{"formula": "Li3CuO3", "sg": "P42/mnm", "xc": "SevenNet-0 (machine-learned potential)", "volume [Å³ per atom]": 10}
{"formula": "AsSI", "sg": "Pnma", "xc": "rev-vdW-DF2", "volume [Å³ per atom]": 27}
{"formula": "tetragonal SrZn₂Ge₂", "sg": "I4/mmm, #139", "xc": "SevenNet-0 (machine-learned potential)", "volume [Å³ per atom]": 21}
{"formula": "Ge2N2O", "sg": "Cmc21", "case": "-1.2% biaxial strain in the (100) plane", "xc": "DFT (PBE)", "volume [Å³ per atom]": 14, "lab value": "unstrained Ge2N2O (Cmc21): volume = 13.68 Å³/atom (diffraction)"}
{"formula": "tetragonal PbCaSn₂O₆", "sg": "P4/mmm, #123", "xc": "MACE-MPA-0 (machine-learned potential)", "volume [Å³ per atom]": 14}
{"formula": "cubic Mn₂Ta₂O₇", "sg": "Fd3̄m, #227", "case": "AFM stacking of FM (001) layers", "xc": "DFT (PBEsol)", "volume [Å³ per atom]": 12}
{"formula": "rhombohedral Ru₆GeSn", "sg": "R3̄m, #166", "xc": "PET-OMat-S (machine-learned potential)", "volume [Å³ per atom]": 15}
{"formula": "Fe3Pb", "sg": "Fm-3m", "xc": "r2SCAN meta-GGA", "volume [Å³ per atom]": 15}
{"formula": "rhombohedral lithium tetrafluoroantimonate", "sg": "R3̄m, #166", "xc": "SevenNet-0 (machine-learned potential)", "volume [Å³ per atom]": 13}
{"formula": "pyrochlore AgTaO3", "sg": "Fd-3m", "case": "-2.4% biaxial strain in the (110) plane", "xc": "MACE-MPA-0 (machine-learned potential)", "volume [Å³ per atom]": 14, "lab value": "unstrained AgTaO3 (R3c): volume = 12.10 Å³/atom (diffraction)"}
{"formula": "monoclinic Si₁₁C", "sg": "Pm, #6", "case": "(001) biaxial strain, ε = +1%", "xc": "Tersoff (force field)", "volume [Å³ per atom]": 18}
{"formula": "monoclinic Ti₂SSe₂Te", "sg": "Cm, #8", "xc": "vdW-DF-C09", "volume [Å³ per atom]": 22}